DFT results

crystal; space group; system; theory; remark; result; measured
PtInHf4N2; P-6m2, no. 187; -; PBEsol; -; volume 15.7 Å^3/atom; -
Cr4NbTi; F-43m, no. 216; -; LDA; -; enthalpy of formation -0.09 eV per atom; -
IrCsSe2; P-3m1, no. 164; -; AK13; -; "relative permittivity ε_r (electronic contribution, averaged over directions) 8.017; mean long-wavelength refractive index 2.831"; -
MnCr2CuN; P4/mmm; -; PBEsol+DMFT; -; "largest long-lived d-shell local moment in the paramagnetic state 3.443 μ_B; largest instantaneous d-shell moment m_inst 3.634 μ_B"; -
VHfF6; Fm-3m, no. 225; -; LDA; -; enthalpy of formation -3.48 eV per atom; -
Cu3Au2; I4/mmm, no. 139; P = 12 GPa; PBEsol; -; minimum optical phonon frequency ω_min at the Γ point (imaginary modes negative) 95.00 cm⁻¹; -
WRb3S4; I-43m, no. 217; -; r2SCAN+SOC; -; volume 32.1 Å^3/atom; -
Ga2In3AsSb4; R3m, no. 160; -; HISS; doubtful; calculated energy gap 0.42 eV; -
Ga2CdO4 spinel; -; -; DSH; -; calculated E_g (direct) 4.597 eV; band gap 3.5 eV (powder, diffuse reflectance)
Sc6P3TeSe2; C2/m, no. 12; -; HSE06; -; calculated energy gap 0.00 eV; -
SnHf2N; P6_3/mmc, no. 194; fixed Hf2GeN cell; PBEsol; without LO-TO splitting; highest Γ-point phonon frequency 599 cm⁻¹; -
Y3C2; P-3m1, no. 164; -; PBEsol; -; resistivity ρ at 300 K 47.0 micro-ohm cm; -